DFT results

We ran HSE06 hybrid DFT on KHgPdAlS4 [I-4, tetragonal] and found that its theoretical smallest direct gap is 2.50 eV, its theoretical Eg^SOC is 2.26 eV, its mass per unit volume is 4.64 g/cm3 and its ΔE vs. competing phases is 114 meV atom⁻¹.

When NaVO3 [Cmcm] is calculated with r2SCAN+U+rVV10, the theoretical smallest direct gap is 3.39 eV. Experiment gives NaVO3 (C2/c) a band gap of 3.1 eV (powder, 295 K, diffuse reflectance).

When Na6Ta4O13 [P21] is calculated with HSE06 hybrid DFT, the theoretical smallest direct gap is 3.69 eV, the theoretical Eg^SOC is 3.68 eV, the mass per unit volume is 6.41 g/cm3 and the ΔE vs. competing phases is 63 meV atom⁻¹.

When TlIn2(BO3)3 [C2/c, monoclinic] is calculated with r2SCAN+rVV10, the theoretical smallest direct gap is 2.78 eV.

When α-B6O is calculated with HSE06 hybrid DFT, the theoretical smallest direct gap is 2.81 eV.

When CaSi4O9 [P-1, triclinic] is calculated with HSE06 hybrid DFT, the theoretical smallest direct gap is 6.86 eV.

When CuBO2 [Fddd, orthorhombic] is calculated with HSE06 hybrid DFT, the theoretical smallest direct gap is 3.48 eV.

We ran HSE06 hybrid DFT on Ca2Ag3AuZr2O8 [P2, monoclinic] and found that its theoretical smallest direct gap is 3.65 eV and its theoretical Eg^SOC is 3.47 eV.

We ran HSE06 hybrid DFT on MnTi3O8 [P-4m2] and found that its theoretical smallest direct gap is 1.86 eV.

We ran HSE06 hybrid DFT on Au3InO6 [C2/m] and found that its theoretical smallest direct gap is 1.72 eV.

We ran rev-vdW-DF2 on La7Bi3O6S9 [Cm, monoclinic] and found that its theoretical smallest direct gap is 2.21 eV.

When Bi2TeO6 [Aea2, orthorhombic] is calculated with HSE06 hybrid DFT, the theoretical smallest direct gap is 2.90 eV, the theoretical Eg^SOC is 2.84 eV and the mass per unit volume is 8.75 g/cm3.

We ran DFT (PBEsol) on LiZn4AlSi6S6 [Cmc21, orthorhombic] and found that its theoretical smallest direct gap is 0.64 eV.

We ran HSE06 hybrid DFT on AcNbO4 [Pnma] and found that its theoretical smallest direct gap is 4.72 eV, its mass per unit volume is 7.25 g/cm3 and its ΔE vs. competing phases is 24 meV atom⁻¹.

When BaMg3Ga2Ge2O10Cl2 [C2] is calculated with HSE06 hybrid DFT, the theoretical smallest direct gap is 5.62 eV and the mass per unit volume is 4.31 g/cm3.

We ran r2SCAN meta-GGA on KCaV3O9 [P-6c2] and found that its theoretical smallest direct gap is 3.34 eV.

When Ag11ScRuO4(PO4)3 [P1, triclinic] is calculated with HSE06 hybrid DFT, the theoretical smallest direct gap is 1.96 eV.

We ran HSE06 hybrid DFT on CaAl2Se4 [P-3m1, trigonal] and found that its theoretical smallest direct gap is 1.71 eV and its theoretical Eg^SOC is 1.56 eV.

When In2GaAs3 [P3m1] is calculated with HSE06 hybrid DFT, the theoretical smallest direct gap is 0.39 eV and the theoretical Eg^SOC is 0.27 eV.

We ran HSE06 hybrid DFT on CsCuThSe3 [Cmcm, orthorhombic] and found that its theoretical smallest direct gap is 2.62 eV and its theoretical Eg^SOC is 2.53 eV.

When SmAgTe2 [P3m1] is calculated with HSE06 hybrid DFT (remark: 4f levels left out), the theoretical smallest direct gap is 2.24 eV and the theoretical Eg^SOC is 1.34 eV.

We ran HSE06 hybrid DFT on TaNCl2 [C2/m, monoclinic] and found that its theoretical smallest direct gap is 3.42 eV and its theoretical Eg^SOC is 3.21 eV.

When LiLaNdSbO6 [P-1] is calculated with HSE06 hybrid DFT (remark: 4f levels left out), the theoretical smallest direct gap is 6.25 eV and the theoretical Eg^SOC is 5.98 eV.

When ordered Hg0.5Cd0.5Se0.5S0.5 [R3m, rhombohedral] is calculated with HSE06 hybrid DFT, the theoretical smallest direct gap is 0.69 eV and the theoretical Eg^SOC is 0.58 eV.

We ran r2SCAN meta-GGA on CsCuTe [R-3, rhombohedral] and found that its theoretical smallest direct gap is 1.18 eV and its theoretical Eg^SOC is 1.01 eV.

When LiCa3ErO5 [P21] is calculated with HSE06 hybrid DFT (remark: 4f levels left out), the theoretical smallest direct gap is 5.71 eV.

We ran HSE06 hybrid DFT on SrCu2O4 [I41/a] and found that its theoretical smallest direct gap is 2.34 eV, its mass per unit volume is 5.52 g/cm3 and its ΔE vs. competing phases is 33 meV atom⁻¹.

When ordered AlGe0.75Si0.25SbO6 [Pmm2, orthorhombic] is calculated with HSE06 hybrid DFT, the theoretical smallest direct gap is 4.00 eV and the theoretical Eg^SOC is 4.01 eV.

When Ca8(HTe)(OH)15 [Cm, monoclinic] is calculated with HSE06 hybrid DFT, the theoretical smallest direct gap is 4.35 eV.

When Na6SeS5 [P31m] is calculated with HSE06 hybrid DFT, the theoretical smallest direct gap is 2.59 eV and the theoretical Eg^SOC is 1.59 eV.

We ran HSE06 hybrid DFT on Tl2S [Fd-3m] and found that its theoretical smallest direct gap is 0.74 eV and its theoretical Eg^SOC is 0.63 eV. Experimentally, Tl2S (R-3) has a band gap of 1.2 eV and a band gap of 1.0 eV (approximate).

We ran HSE06 hybrid DFT on GdIn11Ge6Te35Se [P1, triclinic] and found that its theoretical smallest direct gap is 1.07 eV.